Computed values

[PBE0] tetragonal ordered Cd0.5Zn0.5S (P-4m2): calculated smallest valence-to-conduction band gap at the same k-point = 3.345 eV
[r2SCAN+D3(BJ)] Cd2ZnCl6, free-standing 2D crystal, +1.2% in-plane biaxial strain: conduction band minimum below the vacuum level = 3.18 eV
[GGA-PBE] tetragonal Pt2Cu3Al5 (P4/mmm), +0.75% biaxial strain parallel to (001): calculated band-gap energy = 0.00 eV
[r²SCAN] Ba2ScNbO6 (P4/mmm), +0.5% uniaxial strain along [110]: lattice constant a = 4.124 angstrom, lattice parameter c = 8.295 angstrom, density ρ = 5.986 g cm⁻³, average nearest-neighbor distance = 2.175 angstrom, shortest bond length from Nb to its first coordination sphere = 1.937 angstrom, longest Nb–neighbour distance in the first coordination sphere = 2.062 angstrom
[GGA-PBE] NiSi2 (Fm-3m), +2% biaxial strain in the (001) plane: DOS within ~0.2 eV of EF = 0.292 states/eV per atom, mean Fermi speed = 6.734 10⁵ m/s
[HSE06] ordered W0.5Mo0.5Se2, free-standing 2D crystal, uniaxial strain of +2.25% parallel to the shortest primitive vector: calculated smallest valence-to-conduction band gap at the same k-point = 2.026 eV
[Stillinger-Weber (force field)] Zn2SeTe (P-4m2), +1% uniaxial strain along [110] (remark: without LO-TO splitting): highest-frequency Γ mode without LO–TO splitting = 313 cm^-1
[HSE06@PBE] tetragonal SiO2 (I4_1/amd), pressure: 1.5 GPa: calculated smallest valence-to-conduction band gap at the same k-point = 8.674 eV; vs experimental value: SiO2 (P42/mnm) at ambient pressure: optical gap 8.75 eV (single crystal, 290 K, optical absorption threshold)
[GGA-PBEsol] tetragonal Ag4AuNiSn2 (P-4m2): ΔEf = -0.03 eV per atom
[PW91] orthorhombic ZrTi2MoSi8 (C222), under uniaxial strain of -2.4% in the [001] direction: calculated band-gap energy = 0.00 eV
[PBE+U] orthorhombic PdV2O4 (Imma): lattice constant a = 6.079 angstrom, unit-cell parameter b = 6.282 angstrom, lattice parameter c = 8.732 angstrom
[SevenNet-0 (machine-learned potential)] rhombohedral LiScTe2 (R3m): compression modulus = 20 GPa
[LDA] trigonal MoReS3Se (P3m1): DOS within ~0.2 eV of EF = 0.563 states/eV per atom, DOS spin polarization near EF = 5.67 %, largest local magnetic moment (spin contribution) = 0.298 μ_B
[GGA-PBEsol] orthorhombic ordered Ta1.5Nb0.5O5 (Amm2), -0.8% biaxial strain parallel to (001): longest Ta–neighbour distance in the first coordination sphere = 1.982 angstrom, out-of-plane strain normal to (001) = 0.566 %
[AM05] FeCoNi2 (Pmma), on the lattice of FePtNi2: net magnetization = 1.43 Bohr magnetons per atom
[GGA-PBEsol] MnCoPt2 (Pmmm), -1.2% uniaxial strain along [100]: DOS within ~0.4 eV of EF = 1.003 states/eV per atom, largest local magnetic moment (spin contribution) = 3.306 μ_B, E_strained − E_unstrained = 2.120 meV per atom, uniaxial stress (tension positive) = -4.210 GPa
[GGA-PBE] orthorhombic AgBF4 (Cmcm): ΔEf = -2.29 eV per atom
[GGA-PBE] ordered PbS0.5Se0.5, free-standing 2D crystal (remark: without LO-TO splitting): highest-frequency Γ mode without LO–TO splitting = 236 cm^-1
[GGA-PBEsol] tetragonal PbZrO3 (P4mm), +2.4% biaxial strain parallel to (100): lattice parameter c = 4.353 angstrom, density ρ = 7.782 g cm⁻³, average nearest-neighbor distance = 2.123 angstrom, shortest bond length from Zr to its first coordination sphere = 1.951 angstrom, longest Zr–neighbour distance in the first coordination sphere = 2.402 angstrom, out-of-plane strain normal to (100) = -1.615 %; vs experimental value: unstrained PbZrO3 (Pbam): density 8.3 g/cm³
[GGA-PBE] orthorhombic NaTaO3 (Pnma), -1% uniaxial strain along [001]: longest Ta–neighbour distance in the first coordination sphere = 1.999 angstrom, average transverse strain = 0.174 %
[GGA-PBE] PbHg6Te7 (R3m): volume = 38.4 Å3/atom
[PET-OMat-S+D3(BJ) (machine-learned potential)] β-MoSi2 (P6222): volume = 13.1 Å3/atom; vs experimental value: MoSi2 (I4/mmm): volume 13.42 Å³/atom (diffraction)
[rev-vdW-DF2] Sc3GaSi (Pm-3m): polycrystalline longitudinal sound velocity = 5.893 km s⁻¹, polycrystalline shear wave velocity = 3.475 km s⁻¹, Debye temperature from elastic constants = 396.6 K
[CHGNet 0.3.0 (machine-learned potential)] orthorhombic Hf3WO8 (Pmmm), +1% biaxial strain parallel to (001): E_strained − E_unstrained = 1.869 meV per atom, average in-plane stress (tensile positive) = 2.869 GPa